Simulation summary

La3Rh8In (space group R3m, No. 160) by r²SCAN -> volume 18.3 Å³ per atom
CaAu2Ga (space group Pnma, No. 62) by r²SCAN -> volume 20.3 Å³ per atom
CoPdBr4 (space group C2/c, No. 15) by r2SCAN+U+rVV10 -> volume 26.0 Å³ per atom
RaSr2(PO4)2 (space group R-3m, No. 166) by r²SCAN -> volume 13.7 Å³ per atom
Tm2Ni12P7 (space group P-6, No. 174) by r²SCAN -> volume 12.0 Å³ per atom
FeAl2 (space group Pnma, No. 62) by r²SCAN -> volume 13.2 Å³ per atom
Ba3YAl8 (space group R3m) by r²SCAN -> volume 24.1 Å³ per atom
Sr3Ta2MoO9 (space group P-3m1) by r2SCAN+U -> volume 13.2 Å³ per atom
K2AcNpO6 (space group P2_1/c, No. 14) by r²SCAN -> volume 17.3 Å³ per atom
Nb2VRu3 (space group P4/mmm) by r²SCAN -> volume 15.0 Å³ per atom
Ba2MgSb2 (space group Ibam, No. 72) by r2SCAN+rVV10 -> volume 37.4 Å³ per atom
MgN2I2 (space group C2/m, No. 12) by r2SCAN+rVV10 -> volume 29.9 Å³ per atom
TiTaMn (space group I4mm, No. 107) by r²SCAN -> volume 14.9 Å³ per atom
ZrTiFe2 (space group P4/mmm, No. 123) by r²SCAN -> volume 15.2 Å³ per atom
MgSe (space group Pmmn, No. 59) by r2SCAN+rVV10 -> volume 27.7 Å³ per atom
La2Ru3Zn (space group R-3m, No. 166) by r²SCAN -> volume 19.0 Å³ per atom
Hf3Mn2Ga6 (space group Pmmn, No. 59) by r²SCAN -> volume 16.5 Å³ per atom; vs measured: volume 16.38 Å³/atom (diffraction)
Mg3Pd2Zn3 (space group Cmcm, No. 63) by r²SCAN -> volume 16.4 Å³ per atom
La3As2 (space group P-3m1) by r2SCAN+rVV10 -> volume 33.5 Å³ per atom
La2MgAu4Zn3 (space group P-4m2) by r²SCAN -> volume 21.2 Å³ per atom
CaHgSn (space group P6_3mc, No. 186) by r²SCAN -> volume 26.3 Å³ per atom
Mn3Sn3Te2O16 (space group Cm, No. 8) by r2SCAN+U -> volume 12.8 Å³ per atom
MgMnCm2O6 (space group P2_1/c, No. 14) by r2SCAN+U -> volume 11.4 Å³ per atom
Sc8CP3S3 (space group R-3m, No. 166) by r²SCAN -> volume 18.7 Å³ per atom
La2Sn3 (space group P4/mbm, No. 127) by r²SCAN -> volume 30.8 Å³ per atom
CrRhPd6 (space group P4/mmm, No. 123) by r²SCAN -> volume 14.8 Å³ per atom
Na6CrP4 (space group P63mc) by r²SCAN -> volume 22.3 Å³ per atom
Pa3Pd2Si4 (space group C2/m) by r²SCAN -> volume 19.2 Å³ per atom
CaPbZnCl6 (space group P-31c, No. 163) by r2SCAN+rVV10 -> volume 26.2 Å³ per atom
MgZrNiCu (space group F-43m, No. 216) by r²SCAN -> volume 15.5 Å³ per atom
Hf3TiN2 (space group Amm2, No. 38) by r²SCAN -> volume 14.6 Å³ per atom
Ta3VIr4 (space group P2/m, No. 10) by r²SCAN -> volume 15.4 Å³ per atom